Simulation summary

crystal & symmetry & case & theory & remark & result & experiment \\
\hline
BPt6V2 & Fm-3m, cubic & - & DFT (PBEsol) & - & elastic modulus C44 38.99 GPa; largest local spin magnetic moment μ_spin 2.099 Bohr magnetons; isotropic Poisson ratio (VRH) 0.402; longitudinal sound speed in the polycrystalline material 4.360 km s⁻¹; speed of sound (shear waves, polycrystal) 1.769 km s⁻¹; Debye temperature derived from elastic moduli 246.3 K & - \\
Mo3Ru & P21/m, monoclinic & P = 12 GPa & r2SCAN meta-GGA & - & calculated energy gap 0.00 eV & Mo3Ru (A15, Pm-3n) at ambient pressure: band gap 0 eV (a metal, no gap) \\
C34H54Se2 & P-1 & - & HISS & - & calculated energy gap 3.73 eV & - \\
B2 CoGa & Pm-3m, cubic & P = 5 GPa & DFT-LDA & - & cell volume per atom 10.9 Å³ per atom & CoGa (Pm-3m) at ambient pressure: volume 11.98 Å³/atom (diffraction) \\
FNaO2Se & P21/m, monoclinic & - & r2SCAN meta-GGA & - & cell volume per atom 14.8 Å³ per atom & - \\
HfSe2Te2V & Cm, monoclinic & - & rVV10 & doubtful & density of states N(E) averaged over approximately EF ± 0.2 eV 0.499 states/eV per atom & - \\
CoIrNb & P63/mmc, hexagonal & - & SevenNet-l3i5 (machine-learned potential) & - & E_f -0.40 eV atom⁻¹ & - \\
Eu2H3Br & P-3m1 & - & DFT (PBEsol) & - & cell volume per atom 15.6 Å³ per atom & - \\